First-principles data

Q: What does LDA give for CoNiSi4 (R-3m) (-0.75% uniaxial strain along [0001])?
A: The near-Fermi-level density of states (DOS, window half-width ≈ 0.2 eV) is 0.174 states/eV per atom, the strain energy per atom is 0.739 meV per atom and the uniaxial stress σ (positive in tension) is -2.332 GPa.

Q: What does r2SCAN give for NbTa$_{2}$PO$_{10}$ (Pm)?
A: The formation energy per atom is -2.62 eV/atom.

Task: estimate the PBEsol result for LaB$_{2}$C$_{2}$ (P4/mbm) (biaxially strained by +2% in the (001) plane).
Answer: near-Fermi-level density of states (DOS, window half-width ≈ 0.2 eV) 0.215 states/eV per atom

Q: What does PBEsol give for AgCo (P4/mmm)?
A: The volume per atom is 13.7 Å³ per atom.

Q: What does B3LYP give for Zr$_{2}$HfO$_{6}$ (C2) (at the lattice parameters of HfTi$_{2}$O$_{6}$)?
A: The calculated lowest direct band-gap energy E$_{dir}$ is 6.670 eV.

Q: What does PBEsol give for Mn$_{2}$Cu$_{2}$AsSb (P4mm) (under uniaxial strain of +1.2% in the [001] direction) (remark: not the ground state)?
A: The near-Fermi-level density of states (DOS, window half-width ≈ 0.2 eV) is 0.619 states/eV per atom, the DOS spin polarization near E$_{F}$ is -37.17 %, the highest spin moment of any atom is 3.511 μB, the strain energy per atom is 0.628 meV per atom and the uniaxial stress σ (positive in tension) is 0.937 GPa.

Task: estimate the BLYP result for a free-standing 2D crystal of NbWTe4.
Answer: work function Φ 4.69 eV

Q: What does r2SCAN give for Rh (Fm-3m)?
A: The elastic tensor component C$_{44}$ is 197.2 GPa, the ν$_{VRH}$ is 0.257, the longitudinal sound speed in the polycrystalline material is 6.355 km/s, the transverse acoustic velocity v$_{T}$ in polycrystalline form is 3.637 km/s and the Debye temperature from elastic constants is 502.0 K.
Measurements on it find a C44 of 184 GPa (fcc, 300 K), a Poisson's ratio of 0.26 (polycrystal, 295 K), a longitudinal speed of sound of 6 km/s, a transverse speed of sound of 3470 m/s, or 3.47 km/s and a Debye temperature of 480 K (compiled low-temperature limit).

Q: What does revPBE give for a 2D form of ordered AlSe$_{0.5}$S$_{0.5}$ (+2% in-plane biaxial strain) (remark: doubtful)?
A: The EA is 3.90 eV.

Task: estimate the PBEsol result for Ni$_{5}$PtMn$_{2}$ (Cmmm).
Answer: near-Fermi-level density of states (DOS, window half-width ≈ 0.2 eV) 1.050 states/eV per atom, DOS spin polarization near E$_{F}$ 11.25 % and highest spin moment of any atom 3.164 μB

Task: estimate the PBE result for NbRbF$_{3}$ (Pm$\bar{3}$m) (remark: doubtful: a missing or small moment may come from starting with too little spin, or none).
Answer: near-Fermi-level density of states (DOS, window half-width ≈ 0.4 eV) 1.006 states/eV per atom, elastic tensor component C$_{11}$ 118.3 GPa, elastic tensor component C$_{12}$ 48.98 GPa and elastic tensor component C$_{44}$ -0.59 GPa

Q: What does PBE give for perovskite MgCNi$_{3}$?
A: The near-Fermi-level density of states (DOS, window half-width ≈ 0.2 eV) is 0.876 states/eV per atom, the Hill shear modulus is 58.62 GPa, the modulus of elasticity (Hill average) is 158.6 GPa, the elastic tensor component C$_{11}$ is 320.4 GPa, the elastic tensor component C$_{12}$ is 108.9 GPa and the elastic tensor component C$_{44}$ is 38.62 GPa.

Task: estimate the Stillinger-Weber (force field) result for ordered Cd$_{0.6}$Zn$_{0.4}$Se (R3m) ((11$\bar{2}$0) plane strained biaxially by +1.5%, remaining dimensions unchanged).
Answer: strain energy per atom 4.677 meV per atom and mean biaxial stress (tension positive) 1.935 GPa

Task: estimate the SevenNet-0 (machine-learned potential) result for LuLaCO (R3m) (under uniaxial strain of +3% in the [0001] direction) (remark: without LO-TO splitting).
Answer: ω$_{max}$(Γ) 502 1/cm

Task: estimate the PBEsol result for AgTi$_{2}$ (I4/mmm) (at the lattice parameters of Zr$_{2}$Ag) (remark: without LO-TO splitting).
Answer: ω$_{max}$(Γ) 226 1/cm

Task: estimate the PBEsol result for silver bismuth selenide (P3m1).
Answer: formation energy per atom -0.08 eV/atom
In the lab, AgBiSe2 (P-3m1) shows a formation enthalpy of -94.1 kJ/mol (298 K, EMF).

Q: What does PBE give for calcite-type vanadium borate?
A: The lattice constant a is 4.638 Å, the lattice parameter c is 14.67 Å, the theoretical density is 4.002 g/cm3, the average nearest-neighbor distance is 1.518 Å, the shortest center-to-vertex distance in the B coordination polyhedron is 1.387 Å and the distance from B to its farthest first-shell neighbor is 1.387 Å.
In experiments on VBO3 (R-3c), a = 4.573, c = 14.32 Å (diffraction).

Q: What does LDA give for NbMo3S8 (P-6m2)?
A: The formation energy per atom is -1.12 eV/atom.

Q: What does LDA+U give for CoNiF4 (Cmmm) (+2.4% biaxial strain in the (001) plane) (remark: doubtful: the cell isn't fully relaxed)?
A: The highest spin moment of any atom is 2.691 μB, the strain energy per atom is -78.53 meV per atom and the mean biaxial stress (tension positive) is 2.027 GPa.

Task: estimate the r2SCAN result for CuBa$_{2}$S$_{3}$ (P$\bar{6}$).
Answer: magnetization M 0.17 μB per atom

Q: What does vdW-DF-C09 give for ordered Hf$_{0.5}$Zr$_{0.5}$Ni$_{3}$ (P$\bar{6}$m2) (biaxially strained by -1.5% in the (10$\bar{1}$0) plane)?
A: The near-Fermi-level density of states (DOS, window half-width ≈ 0.2 eV) is 0.241 states/eV per atom.

Q: What does PBEsol give for Al$_{4}$P$_{2}$AsSb (Cm)?
A: The longitudinal sound speed in the polycrystalline material is 6.125 km/s, the transverse acoustic velocity v$_{T}$ in polycrystalline form is 3.427 km/s and the Debye temperature from elastic constants is 399.2 K.

Task: estimate the PBEsol result for CoMn (P$\bar{6}$m2).
Answer: theoretical density 9.351 g/cm3, average nearest-neighbor distance 2.410 Å, lattice constant a 2.445 Å, lattice parameter c 3.907 Å and avg. NN distance at the Mn site (6 neighbors) 2.410 Å

Q: What does LDA give for a 2D form of ordered Hf$_{0.5}$Zr$_{0.5}$S$_{2}$ (+3% in-plane biaxial strain)?
A: The EA is 5.35 eV.

Q: What does r2SCAN give for BST50 (Fm$\bar{3}$m)?
A: The ν$_{VRH}$ is 0.232, the longitudinal sound speed in the polycrystalline material is 7.856 km/s, the transverse acoustic velocity v$_{T}$ in polycrystalline form is 4.641 km/s and the Debye temperature from elastic constants is 662.2 K.

Task: estimate the PBEsol result for LiInO (P4/mmm).
Answer: volume per atom 13.2 Å³ per atom

Q: What does LDA give for MgSc4CdAl2 (R-3m) (-1% biaxial strain in the (10-10) plane)?
A: The lattice constant a is 4.801 Å, the lattice parameter c is 23.27 Å, the theoretical density is 4.007 g/cm3, the average nearest-neighbor distance is 2.892 Å, the shortest center-to-vertex distance in the Cd coordination polyhedron is 2.883 Å and the distance from Cd to its farthest first-shell neighbor is 2.927 Å.

Task: estimate the LDA result for KCsNO$_{8}$Br (I$\bar{4}$m2) (at the lattice parameters of CsKNO$_{8}$I) (remark: doubtful: the average over energy may be far from the value at the Fermi level itself, and can even change the other way).
Answer: near-Fermi-level density of states (DOS, window half-width ≈ 0.4 eV) 0.633 states/eV per atom

Q: What does r2SCAN+rVV10 give for MnSr$_{2}$O$_{4}$ (I4/mmm) (biaxially strained by +1.6% in the (001) plane)?
A: The highest spin moment of any atom is 2.784 μB.
When unstrained MnSr2O4 (K2NiF4 type, I4/mmm) is measured, the ordered moment is 2.42 μB (for Mn, along c, neutron diffraction).

Q: What does r2SCAN give for zinc-blende AlP (F-43m) (+1.5% biaxial strain in the (001) plane)?
A: The volume per atom is 20.9 Å³ per atom.

Q: What does PET-OMat-S (machine-learned potential) give for PtS2 (Fd-3m) (on the lattice of SnS2) (remark: without LO-TO splitting)?
A: The ω$_{max}$(Γ) is 334 1/cm.
In experiments on PtS2 (P-3m1), the highest zone-centre phonon is 343 cm⁻¹ (film, Raman).

Task: estimate the MACE-MPA-0 (machine-learned potential) result for Mg2CdZnO4 (P4/mmm) (+1% biaxial strain in the (110) plane).
Answer: minimum optical phonon frequency ω$_{min}$ at the Γ point (imaginary modes negative) 93.59 1/cm